Calculations on zirconium mononitride (ZrN) in P6_3/mmc, #194 (in the unit cell of NbN) with AM05 (remark: doubtful) yield an avg. Fermi velocity v_F of 5.386 10⁵ m/s.
With PW91, we obtain for GeZrN2 in P-6m2 an avg. Fermi velocity v_F of 2.577 10⁵ m/s.
With WC, we obtain for FeTi in Pm-3m, #221 an avg. Fermi velocity v_F of 4.090 10⁵ m/s, an orientationally averaged unscreened plasma frequency of 3.608 eV and a ρ_0λ averaged over transport directions of 20.80 10⁻¹⁶ Ω m².
With LAK, we obtain for elemental silver (Ag) in Fm-3m, #225 an avg. Fermi velocity v_F of 14.45 10⁵ m/s, a G_H of 26.26 GPa, an isotropic Young's modulus in the Voigt–Reuss–Hill (VRH) scheme of 70.84 GPa, an elastic modulus C11 of 96.68 GPa, an elastic modulus C12 of 68.75 GPa and an elastic modulus C44 of 40.04 GPa. When Ag (Fm-3m) is measured, the shear modulus is 30 GPa (polycrystal, annealed, commercial purity), the Young's modulus is 83 GPa (bulk reference value), the C11 is 124 GPa (single crystal, 300 K), the C12 is 89.7 GPa (single crystal, 293 K, isothermal) and the C44 is 45.5 GPa (single crystal, 298 K).
With revPBE, we obtain for PdPb2Zn in Pmm2 (remark: doubtful) an avg. Fermi velocity v_F of 7.801 10⁵ m/s.
With r2SCAN, we obtain for RhRu in R-3m, #166 an avg. Fermi velocity v_F of 6.347 10⁵ m/s.
Calculations on WN in P63mc with RPBE (remark: doubtful) yield an avg. Fermi velocity v_F of 3.790 10⁵ m/s.
With PBE, we obtain for TiNb in Pmmn (remark: doubtful) an avg. Fermi velocity v_F of 2.783 10⁵ m/s.
With PBEsol, we obtain for ordered PtSb0.5As0.5 in P-6m2, #187 (biaxially strained by -1% in the (0001) plane) (remark: doubtful) an avg. Fermi velocity v_F of 6.549 10⁵ m/s and a strain energy E_s of 2.685 meV per atom.
With PW91, we obtain for Ag3Co in Pmm2, #25 (uniaxially strained by +3% along [100]) (remark: doubtful) an avg. Fermi velocity v_F of 2.498 10⁵ m/s.
With PBEsol+D3(BJ), we obtain for GaCu in P4/mmm, #123 (remark: doubtful) an avg. Fermi velocity v_F of 10.00 10⁵ m/s.
With PBEsol, we obtain for Zr2HfMg in Pmm2, #25 (under 2 GPa pressure) (remark: doubtful) an avg. Fermi velocity v_F of 2.059 10⁵ m/s.